{"compound": "zinc and zirconium co-doped AlN, rocksalt phase, at 12.5% and 12.5% of the cation sites, respectively", "system": "cell and ions relaxed to zero stress, single Al36Zn6Zr6N48 SQS cell", "method": "DFT (LDA)", "remark": "not checked against measurements", "lattice constant a [Å]": 4.139}
{"compound": "layered hexagonal (held flat) GaN with B on 16.7% of the cation sites", "system": "clamped to the wurtzite phase's (0001) plane at +3% biaxial strain, one quasi-random Ga40B8N48 cell", "method": "DFT (LDA)", "remark": "not checked against measurements", "lattice constant a [Å]": 3.140, "lattice constant c [Å]": 4.972}
{"compound": "Ag1 Al1 Li2", "space_group": "F-43m", "method": "DFT-PBEsol", "lattice constant a [Å]": 6.2263, "experimental value": "a = 6.35 Å"}
{"compound": "polar orthorhombic (Pca21) Hf0.5Zr0.5O2", "system": "(001) film at -2% biaxial strain, one quasi-random Hf16Zr16O64 cell", "method": "r²SCAN+rVV10", "remark": "not checked against measurements", "lattice constant a [Å]": 5.145, "lattice constant b [Å]": 4.939, "lattice constant c [Å]": 5.131}
{"compound": "wurtzite GaN with B on 8.33% of the cation sites", "system": "(0001) film at +2% biaxial strain, one quasi-random Ga44B4N48 cell", "method": "DFT (LDA)", "remark": "not checked against measurements", "lattice constant a [Å]": 3.163, "lattice constant c [Å]": 5.010}
{"compound": "h-BN-like Ga0.75Sc0.25N with 25% Al substitution on the cation sublattice, layers constrained to be planar", "system": "cell and ions relaxed to zero stress, single Ga24Sc12Al12N48 SQS cell", "method": "DFT-r2SCAN", "lattice constant a [Å]": 3.413, "lattice constant c [Å]": 4.470}
{"compound": "magnesium and titanium co-doped GaN, rocksalt phase, at 12.5% and 12.5% of the cation sites, respectively", "system": "cell and ions relaxed to zero stress, single Ga36Mg6Ti6N48 SQS cell", "method": "DFT (LDA)", "remark": "not checked against measurements", "lattice constant a [Å]": 4.199}
{"compound": "RhZn", "space_group": "Pm-3m", "method": "DFT-PBEsol", "lattice constant a [Å]": 2.9734, "experimental value": "a = 3.009 Å (X-ray diffraction)"}
{"compound": "polar orthorhombic (Pca21) HfO2 with Mg on 3.12% of the cation sites and compensating vacancies on 1.56% of the O sites", "system": "(111) film at +2% biaxial strain, one quasi-random Hf31MgO63 cell", "method": "DFT (LDA)", "remark": "not checked against measurements", "lattice constant a [Å]": 5.220, "lattice constant b [Å]": 5.020, "lattice constant c [Å]": 5.036}
{"compound": "Cu2 Sc1", "space_group": "I4/mmm", "method": "DFT-r2SCAN", "lattice constant a [Å]": 3.269, "lattice constant c [Å]": 8.328}
{"compound": "Hf0.5Zr0.5O2:Be (Pca2₁, 6.25% cation-site substitution, 3.12% of O sites vacant for charge balance)", "system": "cell and ions relaxed to zero stress, single Hf15Zr15Be2O62 SQS cell", "method": "r²SCAN+rVV10", "remark": "not checked against measurements", "lattice constant a [Å]": 5.239, "lattice constant b [Å]": 5.037, "lattice constant c [Å]": 5.081}
{"compound": "β-MoB", "space_group": "Cmcm", "system": "axes c < a < b", "method": "DFT-PBEsol", "lattice constant a [Å]": 3.132, "lattice constant b [Å]": 8.458, "lattice constant c [Å]": 3.070, "experimental value": "a = 3.142, b = 8.496, c = 3.072 Å (on the paper's own axes)"}
{"compound": "Ruddlesden-Popper Sr5Ti4O13", "system": "(001) film at +3% biaxial strain, space group Cmc21, the ideal Ruddlesden-Popper cell's axes a ≤ b", "method": "r²SCAN+rVV10", "remark": "not checked against measurements", "lattice constant a [Å]": 4.010, "lattice constant b [Å]": 4.010, "lattice constant c [Å]": 35.149, "volume per formula unit [Å³]": 282.54, "mean bond angle at the anions that join octahedra [degrees]": 170.5}
{"compound": "N4 Si3", "space_group": "P6_3/m", "system": "structure type: β-Si3N4", "method": "DFT-r2SCAN", "lattice constant a [Å]": 7.603, "lattice constant c [Å]": 2.904}
{"compound": "Hf0.5Zr0.5O2:Er (Pca2₁, 6.25% cation-site substitution, 1.56% of O sites vacant for charge balance)", "system": "(111) film, 0% epitaxial strain, one Hf15Zr15Er2O63 SQS supercell", "method": "DFT-PBEsol", "remark": "not checked against measurements", "lattice constant a [Å]": 5.246, "lattice constant b [Å]": 5.050, "lattice constant c [Å]": 5.090}
{"compound": "Al0.75Sc0.25N in the zinc blende structure with magnesium occupying 6.25% of the cation sites and compensating vacancies at 2.08% of the nitrogen sites", "system": "cell and ions relaxed to zero stress, single Al33Sc12Mg3N47 SQS cell", "method": "DFT (LDA)", "remark": "not checked against measurements", "lattice constant a [Å]": 4.475}